Simulation summary

Pb5CdSe6 in C2/m
functional: SevenNet-0 (machine-learned potential)
bulk elastic modulus: 42 GPa

Ba2YBiO6 in P4/mmm
functional: MACE-MPA-0+D3(BJ) (machine-learned potential)
bulk elastic modulus: 112 GPa

Pb2HfZrO6 in P4/mmm
functional: MACE-MPA-0 (machine-learned potential)
bulk elastic modulus: 166 GPa

Li2AgBr3 in C2/m
functional: SevenNet-0+D3(BJ) (machine-learned potential)
bulk elastic modulus: 33 GPa

In2AsSb in P-4m2
functional: PET-OMat-S (machine-learned potential)
bulk elastic modulus: 44 GPa

δ-tungsten mononitride in P-6m2
functional: GGA-PBE
bulk elastic modulus: 379 GPa
measured: bulk modulus = 342 GPa (powder, hydrostatic volume compression)

LiIn3 in Pm-3m, on the lattice of YIn3
functional: PET-OMAD-S (machine-learned potential)
bulk elastic modulus: 31 GPa

Li3Cd in Fm-3m
functional: PW91
bulk elastic modulus: 23 GPa

NbWAl10 in P312
functional: PET-OMat-S (machine-learned potential)
bulk elastic modulus: 110 GPa

Li2InCd in Fm-3m, at 2 GPa
functional: GGA-PBEsol
bulk elastic modulus: 46 GPa

Ti2PtAl5 in P2
functional: EAM (force field)
bulk elastic modulus: 102 GPa

In4Ga4As7Sb in Amm2
functional: PET-OMat-S (machine-learned potential)
bulk elastic modulus: 51 GPa

FeNi6Al in P4/mmm
functional: EAM (force field)
bulk elastic modulus: 141 GPa

CsRbTiCl6 in F-43m
functional: GGA-PBE
bulk elastic modulus: 10 GPa

HfSSe in P3m1
functional: LDA
bulk elastic modulus: 40 GPa

TiO2 in C2/c
functional: GGA-PBEsol
bulk elastic modulus: 28 GPa
measured: TiO2 (phase not stated): bulk modulus = 215 GPa

WHfCN in P4/mmm, on the lattice of TiHfCN
functional: SevenNet-l3i5 (machine-learned potential)
bulk elastic modulus: 267 GPa

B2 ScAg
functional: GGA-PBE
bulk elastic modulus: 81 GPa

cubic strontium ferrate(IV)
functional: r²SCAN
bulk elastic modulus: 157 GPa
measured: bulk modulus = 146 GPa

InGaAlAs3 in Imm2
functional: PET-OMAD-S (machine-learned potential)
bulk elastic modulus: 61 GPa

FeSi-type OsSi in P213
functional: PET-OMat-S (machine-learned potential)
bulk elastic modulus: 206 GPa

A15 trichromium silicide
functional: GGA-PBE
bulk elastic modulus: 246 GPa

Sc4Se3S in Pm-3m
functional: rev-vdW-DF2
bulk elastic modulus: 91 GPa

rock-salt indium mononitride
functional: r²SCAN
bulk elastic modulus: 186 GPa
measured: bulk modulus = 170 GPa

SnGe3Se4 in Cmmm
functional: SevenNet-0 (machine-learned potential)
bulk elastic modulus: 60 GPa

TaW5N6 in C2/m
functional: MACE-MPA-0 (machine-learned potential)
bulk elastic modulus: 479 GPa

BiInS3 in R3c
functional: PET-OMAD-S (machine-learned potential)
bulk elastic modulus: 60 GPa

thorium dodecaboride in Fm-3m
functional: GGA-PBEsol
bulk elastic modulus: 238 GPa

wurtzite zinc monosulfide
functional: PBEsol+D3(BJ)
bulk elastic modulus: 91 GPa
measured: bulk modulus = 76 GPa (single crystal)

Zn3SeTe2 in P3m1
functional: PBE+D3
bulk elastic modulus: 52 GPa

In5TlBi6 in P-4m2
functional: PET-MAD-S 1.6 (machine-learned potential)
bulk elastic modulus: 33 GPa

Tl2ClBr in Imma
functional: PET-OMAD-S (machine-learned potential)
bulk elastic modulus: 21 GPa